Simulation summary

According to PBE, monoclinic LiFeP2O7 (P2_1, #4) (ε = -3% along [001], all other strain components zero) (remark: not the ground state) has a largest spin moment on one atom of 4.082 μB, an energy relative to the unstrained cell of 5.353 meV/atom and a uniaxial stress, positive in tension of -4.154 GPa. Experimentally, unstrained LiFeP2O7 (P21) has an ordered moment of 4.6 μB (for Fe, at 1.5 K). At the PBE level, orthorhombic ZnNi2O4 (Imma, #74) (using the ZnV2O4 cell parameters) shows a density of states within about 0.4 eV of the Fermi level of 0.599 states/eV per atom and a largest spin moment on one atom of 0.799 μB. At the HSE06@PBE level, orthorhombic Pb2SbNbO6 (Amm2, #38) (under biaxial strain of +2.4% in the (001) plane) shows a theoretical smallest direct gap of 2.818 eV. At the PBEsol level, Pb2O3 (P21/c) (remark: doubtful) shows an electron effective mass of 0.87 electron masses. At the PBE level, orthorhombic Cs2Au2Br5Cl (Fmm2, #42) shows a volume of 36.6 Å³ per atom. At the GW (G0W0@PBE) level, SrTiO3 (P4mm) shows a theoretical smallest direct gap of 3.891 eV. In experiments on SrTiO3 (cubic perovskite), the smallest direct gap is 3.75 eV (298 K, Gamma-Gamma). At the PBE level, trigonal AlCu2InO4 (P-3m1, #164) (remark: doubtful) shows a hole mass (harmonic mean over directions) of 3.428 m_e. According to PBEsol, monoclinic Si2GeO6 (C2, #5) (under biaxial strain of +2.4% in the (001) plane) (remark: doubtful) has a hole mass (harmonic mean over directions) of 3.123 m_e. According to GW (G0W0@PBE), trigonal GaAl2PAs2 (P3m1, #156) (at 1.5 GPa) has a theoretical smallest direct gap of 2.447 eV. According to rigid-ion Morse (force field), MgZnO2 (R3m) (+2.4% biaxial strain in the (0001) plane) has a volume of 12.2 Å³ per atom. At the SevenNet-0 (machine-learned potential) level, a 2D sheet of BO2N (uniaxial strain of +1% in the sheet plane, transverse to the shortest primitive vector, no Poisson relaxation) (remark: without LO-TO splitting) shows a highest zone-center phonon of 1039 cm⁻¹. At the LDA level, orthorhombic LaPt2GeGa (Pmm2, #25) shows a density of states within about 0.2 eV of the Fermi level of 0.548 states/eV per atom. At the LDA level, 4H-SiC (uniaxial strain ε = +1.6% along [1-100]) shows a hole mass (harmonic mean over directions) of 0.756 m_e. Measurements on unstrained SiC (4H, P63mc) find a hole mass of 1 m_e (density-of-states). At the PW91 level, tetragonal HfZr2SiO8 (P-4m2, #115) (remark: doubtful) shows a hole mass (harmonic mean over directions) of 1.368 m_e. According to r2SCAN, orthorhombic InCuO (Cmme, #67) (remark: doubtful: it relaxed to a cell whose proportions differ from the given one's by over 8%) has a density of states within about 0.4 eV of the Fermi level of 0.126 states/eV per atom. According to PET-MAD-S 1.6 (machine-learned potential), trigonal In3AsSb2 (P3m1, #156) has a volume of 32.7 Å³ per atom. According to PBEsol, orthorhombic Si5C4Ge (Imm2, #44) has a volume of 11.9 Å³ per atom. According to PBEsol+D3, Janus SnSSe has a hole mass (harmonic mean over directions) of 0.549 m_e. At the rev-vdW-DF2 level, Pb7GeO8 (Cm) (on the lattice of Sn7GeO8) shows a theoretical band gap of 1.08 eV. According to PBE, triclinic YScNb2O8 (P1, #1) (uniaxial strain ε = -0.5% along [010]) has a longest distance from Y to its first shell of neighbours of 2.376 Å and a mean transverse strain of 0.128 %. According to revPBE, rhombohedral SnPbGe2 (R3m, #160) (uniaxial strain ε = +1% along [0001]) has a density of states within about 0.2 eV of the Fermi level of 0.116 states/eV per atom. According to r2SCAN, monoclinic Ga2Al2N3Sb (Pm, #6) has a mean distance from the N site to its 4 nearest neighbours of 1.993 Å. According to r2SCAN, CsCl-type InY (remark: doubtful) has a volume of 26.5 Å³ per atom. As measured, it has a volume of 27.65 Å³/atom (diffraction). According to AM05, Nb3MoS5Se3 (Pm) has a theoretical band gap of 0.00 eV.